DFT results

| crystal | space group | case | experimental value | functional | volume per atom [Å³ per atom] |
|---|---|---|---|---|---|
| cubic MgHfPd₂ | Fm3̄m | +2% isotropic strain within the (111) plane | - | PBEsol | 17.1 |
| orthorhombic K₂PtS₂ | Cmc2₁ | at a pressure of 2 GPa | K2PtS2 (Immm) at ambient pressure: volume 23.82 Å³/atom (diffraction) | AM05 | 23.5 |